{"formula": "Cu2PF", "sg": "P-4m2", "xc": "DFT (PBEsol)", "cell volume per atom [Å³ per atom]": 13.4}
{"formula": "Tm₃CoGa₈Ge₂ (thulium cobalt gallium germanide)", "sg": "Pmmm", "xc": "DFT (PBE)", "cell volume per atom [Å³ per atom]": 18.9}
{"formula": "CdCuO2", "sg": "P3m1", "xc": "PET-OMat-S (machine-learned potential)", "cell volume per atom [Å³ per atom]": 14.0}
{"formula": "half-Heusler TaFeSb", "case": "[110] axis strained uniaxially by -3%", "xc": "DFT (PBE)", "cell volume per atom [Å³ per atom]": 17.4}
{"formula": "Sc₃AlN₄ (scandium aluminum nitride)", "sg": "Cm", "xc": "r2SCAN meta-GGA", "cell volume per atom [Å³ per atom]": 12.6}
{"formula": "TiNbCSi", "sg": "R3m", "case": "at p = 6 GPa", "xc": "DFT (PBE)", "cell volume per atom [Å³ per atom]": 13.2}
{"formula": "cubic CsPbBr3", "sg": "Pm-3m", "case": "+1.2% uniaxial strain along [110]", "xc": "DFT (PBEsol)", "cell volume per atom [Å³ per atom]": 40.6, "observed": "unstrained CsPbBr3 (Pm-3m): volume = 40.45 Å³/atom (diffraction)"}
{"formula": "Mo-Pt-Pd compound Mo₂Pt₃Pd", "sg": "Pmm2", "xc": "PET-MAD-S 1.6 (machine-learned potential)", "cell volume per atom [Å³ per atom]": 15.1}
{"formula": "Fe-Ni compound Fe₅Ni", "sg": "C2/m", "case": "[010] axis strained uniaxially by +1.2%", "xc": "DFT (PBEsol)", "cell volume per atom [Å³ per atom]": 11.1}
{"formula": "ZrTaVSi₆ (zirconium tantalum vanadium silicide)", "sg": "P2", "case": "[010] axis strained uniaxially by -0.75%", "xc": "DFT (PBE)", "cell volume per atom [Å³ per atom]": 14.7}
{"formula": "TaNbC₂ (tantalum niobium carbide)", "sg": "R3̄m", "case": "at p = 5 GPa", "xc": "DFT (PBE)", "cell volume per atom [Å³ per atom]": 11.0}
{"formula": "fluorite-type SnO₂", "sg": "Fm3̄m", "xc": "DFT (PBE)", "cell volume per atom [Å³ per atom]": 11.3, "observed": "SnO2 (P42/mnm): volume = 11.91 Å³/atom (diffraction)"}